Simulation summary

HSE06@PBE run on (001)-oriented monoclinic GaAlO3 surface [C2/m], 11.1 Å thick film finished: calculated smallest direct gap = 3.686 eV; vs experiment: GaAlO3 (alloy, R-3c): band gap = 6.45 eV (film, XPS energy-loss onset)
HSE06@PBE run on monoclinic hafnium oxide finished: calculated smallest direct gap = 5.970 eV; vs experiment: smallest direct gap = 5.61 eV (monoclinic, powder, 300 K, diffuse reflectance)